Computed values

- cubic YNi4Cd (F-43m, no. 216): r²SCAN Curie temperature (Tc) 47 K, magnetic ordering temperature in the mean-field approximation 64 K, Weiss temperature θW 64 K, spin-wave bandwidth 318 meV
- KU3O9 (Cmmm): r2SCAN+U zz component of the K electric-field-gradient tensor in its principal axis system 4.75 ×10²¹ V/m², asymmetry parameter of the electric field gradient at K 0.05, K quadrupolar coupling constant CQ (absolute value) 6.93 MHz, highest-frequency K NQR line 3.46 MHz
- Zr2Pd4Pt (C2/m): r²SCAN ⟨q_Bader⟩(Zr) 1.76 e, ⟨q_Bader⟩(Pd) -0.65 e, ⟨q_Bader⟩(Pt) -0.92 e
- monoclinic Ag2F5 (C2/m, no. 12): r²SCAN ΔE_hull 0.0 meV atom⁻¹, cohesive energy (E_coh) 2.70 eV/atom, theoretical density 5.19 g/cm^3
- Ag3AuTe2 (P-1): HSE06 calculated energy band gap 0.00 eV; vs experimental value: Ag3AuTe2 (cubic petzite, I4132): band gap = 0.58 eV (powder, 300 K, UV-Vis-NIR diffuse reflectance)
- trigonal InRhPuO6 (P-31c, no. 163): r2SCAN shifted to the HSE06 gap calculated absorption edge offset above Eg 0.05 eV, photon energy at which the direct absorption coefficient reaches 10 μm⁻¹ 1.88 eV, α_direct at λ = 589 nm 12 per μm, ideal solar cell efficiency η (thickness L = 0.5 μm, direct absorption) 25.1 %
- α-Li7VN4: r²SCAN band-gap shift per unit pressure 24.1 meV/GPa, calculated ∂Eg/∂(ln V) -2.01 eV, calculated slope of the minimum direct gap vs. ln(V/V0) -2.01 eV, bulk modulus 83.4 GPa
- tetragonal NbNi3Ga2 (P4/mmm, no. 123): r²SCAN zz component of the Nb electric-field-gradient tensor in its principal axis system -0.55 ×10²¹ V/m², asymmetry parameter of the electric field gradient at Nb 0.00, Nb quadrupolar coupling constant CQ (absolute value) 4.22 MHz, highest-frequency Nb NQR line 0.704 MHz, zz component of the Ga electric-field-gradient tensor in its principal axis system -0.47 ×10²¹ V/m², asymmetry parameter of the electric field gradient at Ga 0.00
- orthorhombic La2Pt3In5 (Cmc2_1, no. 36): r²SCAN per-atom electron population of the occupied La(5d) states 2.2, EF-referenced center of mass of the occupied La 5d partial DOS -2.65 eV, per-atom electron population of the occupied La(4f) states 0.2, EF-referenced center of mass of the occupied La 4f partial DOS -1.84 eV, per-atom electron population of the occupied Pt(5d) states 9.0, EF-referenced center of mass of the occupied Pt 5d partial DOS -3.29 eV
- tetragonal PmOI (P4/nmm, no. 129): r2SCAN+rVV10 mean atomic volume 25.0 A^3/atom
- monoclinic Ba2PuNbO6 (C2/m, no. 12): r2SCAN+U abs(m_spin) on Pu (SOC) 4.15 Bohr magnetons
- UNpNiOs (F-43m): r²SCAN 450 nm reflectance 60 %, 550 nm reflectance 64 %, 633 nm reflectance 66 %, 650 nm reflectance 65 %
- monoclinic Hf4NiCuP2 (Pm, no. 6): r²SCAN stiffness coefficient c11 322 GPa, stiffness coefficient c12 107 GPa, stiffness coefficient c13 98.0 GPa, stiffness coefficient c22 299 GPa, stiffness coefficient c23 123 GPa, stiffness coefficient c33 262 GPa
- Mo2CrRh9 (P4/mmm): r²SCAN net magnetization 0.22 μB per atom
- orthorhombic Hf2ZnGa3 (Cmmm, no. 65): r²SCAN per-atom electron population of the occupied Ga(4p) states 2.3, EF-referenced center of mass of the occupied Ga 4p partial DOS -3.48 eV
- monoclinic Ta6Nb2Au (C2/m, no. 12): r²SCAN ε2^inter(3 eV) 15, ε2^inter(5 eV) 15